Simulation summary

* Li3CuB4C4 (space group P2/m): PBEsol0 (remark: doubtful: the step to a band edge, which was taken from another method's bands, may not hold here) theoretical smallest direct gap 1.375 eV
* HfC (space group P3m1): LDA volume 15.0 Å³/atom
* ZrMo3Fe3Sn6 (space group Cmm2), cell parameters taken from ZrMo3Fe3Ge6: AM05 density of states within about 0.4 eV of the Fermi level 0.695 states/eV per atom, spin polarisation near the Fermi level -24.08 %, largest spin moment on one atom 1.967 μB
* β-InSe (space group P6_3/mmc), at p = 0.5 GPa: PBE+D3(BJ) lattice constant a 4.003 Å, lattice constant c 16.57 Å, density 5.600 g/cm³, mean distance to the nearest neighbour 2.648 Å, shortest distance from Se to its first shell of neighbours 2.648 Å, longest distance from Se to its first shell of neighbours 2.648 Å; vs experimental value: InSe (hexagonal, P63/mmc) at ambient pressure: density = 5.55 g/cm³; InSe (β, P63/mmc) at ambient pressure: a = 4, c = 16.62 Å (exfoliated flakes, X-ray diffraction)
* ordered Sn0.25Si0.75O2 (space group P3), +3% biaxial (0001) strain at constant perpendicular cell length: PBEsol mean distance to the nearest neighbour 1.650 Å, shortest distance from O to its first shell of neighbours 1.617 Å, longest distance from O to its first shell of neighbours 1.634 Å
* Hf2TiSnO8 (space group P-42m): PBE (remark: doubtful) hole mass (harmonic mean over directions) 2.181 m_e
* CsF, two-dimensional structure: PBEsol hole mass (harmonic mean over directions) 1.286 m_e
* Ni2GaAl (space group P4/mmm): r2SCAN density of states within about 0.2 eV of the Fermi level 0.413 states/eV per atom, mean Fermi velocity 7.100 10⁵ m/s
* K3LiMn2F8 (space group P-3m1): PBE+U largest spin moment on one atom 4.610 μB
* δ-GaSe (space group P6_3mc): r2SCAN hole mass (harmonic mean over directions) 0.309 m_e; vs experimental value: GaSe (P63mc): hole mass = 1.33 m_e (film, 2 layers, in the basal plane, room-temperature ARPES)
* Fe3Co2Pd (space group P4/mmm): PET-OMat-S (machine-learned potential) elastic constant C44 99.89 GPa, Poisson's ratio (Hill average) 0.325, longitudinal speed of sound in a polycrystal 5.478 km/s, transverse speed of sound in a polycrystal 2.788 km/s, elastic Debye temperature 403.2 K
* Sr2HfPbO6 (space group C2/m): PBEsol mean electron mass 0.39 m_e
* VSeTe, two-dimensional structure: PBE electron affinity 5.04 eV
* Zn2AsBr (space group R3m), +1.5% [0001]/[1-100] shear strain: r2SCAN energy relative to the unstrained cell 0.097 meV/atom, shear stress 0.079 GPa
* Pt4GeSi3 (space group P21): SCAN theoretical band gap 0.00 eV
* MnGa2S4 (space group I-4), spin-polarized, FM: AM05 largest spin moment on one atom 3.954 μB